Calculated properties

tetragonal TaNbCo (P4/nbm); r²SCAN+rVV10; mean atomic volume 15 Å³ per atom
HfIrSi5 (P4/mmm); WC; electronic DOS in a window of about ±0.2 eV centered on the Fermi energy 0.561 states/eV per atom
ZrTi2N3 (I4/mmm), -2.25% uniaxial strain along [110], other dimensions held; BLYP; electronic DOS in a window of about ±0.2 eV centered on the Fermi energy 0.409 states/eV per atom; energy difference ΔE with respect to the unstrained lattice 8.775 meV atom⁻¹; uniaxial tensile stress (negative in compression) -12.25 GPa
CsRhS2 (R-3m); DFT (PBEsol); ΔE_f -0.8 eV atom⁻¹
orthorhombic LaNi2AsN (Cmcm); r2SCAN meta-GGA; maximum first-shell bond length around nickel 1.955 Å
tetragonal FeIr2Al3 (P4/mmm); HSE06 hybrid DFT; net magnetic moment μ 0.0 μB per atom
orthorhombic MnFe3 (Pmma), +1.5% [100] uniaxial strain; MEAM (force field); energy difference ΔE with respect to the unstrained lattice 1.688 meV atom⁻¹; uniaxial tensile stress (negative in compression) 3.038 GPa
MgCo2O4 (Fd-3m); r2SCAN meta-GGA; ΔE_f -1.9 eV atom⁻¹
tetragonal MgSc2Fe (P4/mmm); DFT-LDA; K_0 75 GPa
Li2ZnGeTe4 (I-42m); SevenNet-l3i5 (machine-learned potential) (remark: without LO-TO splitting); ω_max(Γ) 326 cm-1
Ti3Cu4 (I4/mmm); LDA (VWN) (remark: doubtful: the smearing may have much effect on the result); largest local magnetic moment (spin contribution) 0.000 μ_B; vs observed: ordered moment = 0.17 μB (single crystal, for Ti, 5 K, single-crystal neutron diffraction)
monoclinic Ge2H12B2N2 (P21/c), at a pressure of 1 GPa; rVV10; average electron effective mass 0.63 m_e
CePt2Al2 (P4/nmm); r²SCAN+SOC; net magnetic moment μ 0.2 μB per atom
orthorhombic IrPtNi2Si5 (Imm2); r2SCAN meta-GGA; ΔE_f -0.4 eV atom⁻¹
hexagonal Hf6CoGa2 (P-62m), at a pressure of 16 GPa; DFT-LDA; mean atomic volume 16 Å³ per atom
rhombohedral Mg3Sn2S3Te2 (R3m); r2SCAN meta-GGA; average electron effective mass 0.29 m_e
spinel Ni3Se4, biaxially strained by +1% in the (001) plane; DFT-LDA; electronic DOS in a window of about ±0.4 eV centered on the Fermi energy 0.663 states/eV per atom
tetragonal MgCdS2 (P4/mmm); HSE06 hybrid DFT; computed band-gap energy 1.2 eV
tetragonal Li3VO4 (I-42m); r²SCANh; computed E_g^dir 5.401 eV; vs observed: Li3VO4 (Pmn21): optical gap = 3.87 eV (single crystal, UV-visible transmission edge)
orthorhombic Zr2Al3 (Fdd2), -3% biaxial strain parallel to (001), zero out-of-plane strain; DFT (PBEsol); R(589 nm) 52.27 %; n(589 nm) 3.653; extinction coefficient κ (λ = 589 nm) 2.994; n(193 nm) 1.619; extinction coefficient κ (λ = 193 nm) 2.799
cubic YbPt (Pm-3m), biaxially strained by -1.2% in the (111) plane; r2SCAN meta-GGA (remark: doubtful); Fermi velocity averaged over the Fermi surface 0.376 10⁵ m/s
trigonal Ti3Se2Te4 (P-3m1); r²SCAN+D3(BJ); ΔE_f -1.0 eV atom⁻¹
monoclinic Ba2SnO2Te2 (P21/m); SevenNet-0 (machine-learned potential); K_0 14 GPa
trigonal SrPbH2O2ClBr (P3m1), +0.8% [11-20] uniaxial strain; HSE06+BSE; refractive index at λ = 589 nm from the Bethe–Salpeter equation 2.128
cubic Kr (Fm-3m), at a pressure of 1.5 GPa; B3LYP; computed band-gap energy 9.0 eV; vs observed: Kr (solid) at ambient pressure: band gap = 11.6 eV (between occupied and unoccupied single-particle bands)
RbMgSb (P4/nmm); DFT (PBEsol); m_h* (harmonic average over directions) 0.478 m_e; polycrystalline shear modulus in the Voigt-Reuss-Hill approximation 13.92 GPa; Hill Young's modulus E_H 34.59 GPa; C11 52.37 GPa; C12 7.73 GPa
rhombohedral Y2TeS (R-3m); HSE06 hybrid DFT; ΔE_f -1.9 eV atom⁻¹
Rb2Al2Se3S (P1), at 2 GPa; HSE06 hybrid DFT; unit-cell parameter a 5.865 Å; lattice constant b 6.871 Å; lattice constant c 6.883 Å; volumetric mass density 3.586 g cm⁻³; average nearest-neighbor distance ⟨d_NN⟩ 2.595 Å; minimum first-shell coordination distance d_min of Al 2.238 Å
monoclinic SnSi6C3Ge4 (Cm); MS-B86bl (remark: doubtful: it includes the strain energy of another functional's geometry); ΔE_f 0.2 eV atom⁻¹
orthorhombic Ti8SnGeN4O2 (Imm2), biaxially strained by -3.6% in the (001) plane; r2SCAN meta-GGA; electronic DOS in a window of about ±0.4 eV centered on the Fermi energy 0.473 states/eV per atom; average in-plane stress (tensile positive) -15.24 GPa
Bi2Si3O9 (P63/m), at 2 GPa; evGW0@PBEsol; computed E_g^dir 5.587 eV
monoclinic Sn4PbGe3Se2Te6 (Pm); PET-OMAD-S (machine-learned potential); ΔE_f -0.3 eV atom⁻¹